Calculated properties

| Formula | Symmetry | Case | Method | Volume per atom [Å³/atom] | observed |
|---|---|---|---|---|---|
| zinc-blende aluminum phosphide | No. 216 | - | LAK | 21 | - |
| Cu (copper) | - | pressurized to 8 GPa | EAM (force field) | 11 | Cu (Fm-3m) at ambient pressure: volume 11.49 Å³/atom (180 K, diffraction) |
| CsAu (cesium auride) | No. 221 | +2.4% (110) biaxial strain | RPBE+D3 | 48 | unstrained CsAu (Pm-3m): volume 38.71 Å³/atom (diffraction) |
| ordered Ga₀.₅Al₀.₅P | No. 156 | ε_[0001] = +2%, uniaxial | DFT-PBEsol | 21 | - |
| Al (aluminum) | - | - | DFT-PBE | 17 | volume 16.41 Å³/atom (diffraction) |
| AlRhRuW | No. 99 | - | PET-OMat-S (machine-learned potential) | 14 | - |
| L12 PtPd₃ | No. 221 | - | DFT-PBEsol | 15 | - |
| AgAl | P-3m1 | - | DFT (r2SCAN) | 17 | AgAl (R-3m): volume 17.18 Å³/atom (diffraction) |